Calculated properties

We ran r2SCAN on MgZnO$_{2}$ (P3m1, no. 156) and found that its volume is 11.8 Å³ per atom.
When WAl8 (I4/mmm) (-1% biaxial strain in the (001) plane) is calculated with LDA, the volume is 15.2 Å³ per atom.
We ran r2SCAN on Mn$_{2}$IrCo$_{2}$PdGa$_{2}$ (P$\bar{4}$m2, no. 115) ((001) biaxial strain, ε = +1.2%) and found that its volume is 13.2 Å³ per atom.
When InTaP2O8 (C2/m) is calculated with HSE06, the volume is 16.5 Å³ per atom.
We ran CHGNet 0.3.0 (machine-learned potential) on CoRh3Bi4P4 (P1) and found that its volume is 19.9 Å³ per atom.
We ran MACE-MPA-0 (machine-learned potential) on As$_{2}$O$_{5}$ (C2/c, no. 15) and found that its volume is 13.0 Å³ per atom. Measurements on As2O5 (P212121) find a volume of 12.07 Å³/atom (diffraction).
When HfPbO$_{4}$ (Cmmm, no. 65) is calculated with r2SCAN, the volume is 13.2 Å³ per atom.
When YPtAlGe (Cmcm, no. 63) is calculated with r2SCAN, the volume is 19.3 Å³ per atom.
When Zn$_{4}$InPbSi$_{2}$As$_{8}$ (Amm2, no. 38) is calculated with r2SCAN, the volume is 23.5 Å³ per atom.
When Cu$_{3}$AgTiTe$_{4}$ (I222, no. 23) ((001) biaxial strain, ε = -2.4%) is calculated with PBEsol, the volume is 23.5 Å³ per atom.
When K$_{3}$Ag$_{2}$AuAs$_{2}$ (C2/m, no. 12) is calculated with r2SCAN, the volume is 27.5 Å³ per atom.
We ran PET-OMat-S (machine-learned potential) on RuPt$_{4}$NiSi$_{4}$ (Amm2, no. 38) (+0.5% uniaxial deformation along [100]) and found that its volume is 14.5 Å³ per atom.
We ran HSE06 on CoN (F-43m) and found that its volume is 9.2 Å³ per atom.
We ran PBEsol on VNb2ZrSi4 (Pmmm) (at 12 GPa) and found that its volume is 14.3 Å³ per atom.
When CdTi$_{2}$Mo (P4/mmm, no. 123) is calculated with LAK, the volume is 18.3 Å³ per atom.
We ran r2SCAN on Zn$_{2}$OS (Pmmn, no. 59) and found that its volume is 13.6 Å³ per atom.
When Zr$_{4}$TiO$_{5}$ (C2/m, no. 12) is calculated with r2SCAN, the volume is 13.1 Å³ per atom.
When RbAg$_{3}$F$_{6}$ (Cmmm, no. 65) is calculated with LDA, the volume is 15.8 Å³ per atom.
When hexagonal-diamond Ge is calculated with GFN1-xTB (tight binding), the volume is 24.3 Å³ per atom. Experimentally, Ge (Fd-3m) has a volume of 22.64 Å³/atom (298 K, diffraction).
We ran SG4 on In3Ga3P2As4 (P3m1) and found that its volume is 24.4 Å³ per atom.
When Ga$_{6}$Al$_{2}$Se$_{5}$S$_{3}$ (P3m1, no. 156) ((0001) biaxial strain, ε = +1.5%) is calculated with r²SCAN+D3(BJ), the volume is 23.9 Å³ per atom.
When CaHfCl$_{6}$ (R$\bar{3}$, no. 148) is calculated with PET-OMat-S (machine-learned potential), the volume is 28.6 Å³ per atom.
We ran MACE-MPA-0 (machine-learned potential) on Ca$_{2}$RuO$_{4}$ (Cmce, no. 64) (at 16 GPa) and found that its volume is 11.7 Å³ per atom. Experimentally, Ca2RuO4 (Pbca) at ambient pressure has a volume of 12.69 Å³/atom (diffraction).
We ran SevenNet-l3i5 (machine-learned potential) on RbZn$_{2}$I$_{5}$ (C2, no. 5) and found that its volume is 45.0 Å³ per atom.